First-principles data

## silicon carbide (SiC) [Pm]
r²SCAN results
mean density of states in a window of roughly ±0.4 eV centred on E$_{F}$: 0.102 states/eV per atom

## tellurium (Te) [P3$_{1}$21], Bi$_\text{Te}$, 1 of 27 replaced
LAK results
remark: doubtful: it includes the strain energy of another functional's geometry
substitution energy: 0.32 eV

## Ti$_{2}$Se$_{3}$S, isolated sheet
GGA-PBEsol results
remark: doubtful: it includes the strain energy of another functional's geometry
ΔE$_{mix}$ vs. isostructural 2D TiS$_{2}$ and 2D TiSe$_{2}$: -4.674 meV/atom

## orthorhombic perovskite barium titanate
r2SCANh results
calculated widest band gap in the vicinity of the Fermi level: 3.322 eV
calculated energy of the lowest unoccupied state relative to the highest occupied state: 3.322 eV
measured: BaTiO3 (tetragonal, P4mm): band gap = 3.2 eV (approximate)

## CdB$_{4}$Sn [Pmmm]
GGA-PBEsol results
mean density of states in a window of roughly ±0.4 eV centred on E$_{F}$: 0.254 states/eV per atom

## Sn3Ge [C2/c]
GGA-PBEsol results
minimum interatomic distance: 2.677 angstrom

## W$_{3}$MoS$_{4}$Te$_{4}$ [Pm], neutral V$_\text{S}$ (site 4 of 4), 24-atom simulation cell
r2SCAN+D3(BJ) results
mean density of states in a window of roughly ±0.4 eV centred on E$_{F}$: 0.302 states/eV per atom

## Hf$_{2}$ZrSnSe$_{8}$, isolated sheet
GGA-PBE results
ΔE$_{f}$: -1.06 eV/atom

## half-Heusler TaFeSb, (110) face, 8.3 Å thick
GGA-PBEsol results
WF: 4.32 eV

## AgCuAl3 [P3m1]
GGA-PBEsol results
remark: without LO-TO splitting
ω$_{max}$(Γ): 336 1/cm

## lithium zinc antimonide (LiZnSb) [P6$_{3}$mc], (11$\bar{2}$0) face, 8.7 Å thick
r²SCAN results
IP: 4.12 eV

## TiTaC2 [R-3m], (10-10) surface, 3.6 Å film
GGA-PBE results
remark: doubtful: it includes the strain energy of another functional's geometry
surface energy: 3.03 J/m²

## Ni5AuZn6 [Pmmm], Pd substituting for Ni (next to 4 Ni and 8 Zn), 1 in 10
GGA-PBE results
mean density of states in a window of roughly ±0.4 eV centred on E$_{F}$: 0.341 states/eV per atom

## Ta3B2, (100) film, about 9 Å thick
GGA-PBEsol results
calculated band-gap energy: 0.00 eV

## LiFeN [P6$_{3}$mc]
GGA-PBEsol results
ΔE$_{f}$: -0.40 eV/atom

## anatase-type zirconia, (100) face, 10.1 Å thick
HSE06@PBE results
calculated E$_{g}$^dir: 5.910 eV
measured: bulk ZrO2 (monoclinic, P21/c): smallest direct gap = 5.3 eV (electron energy loss spectroscopy)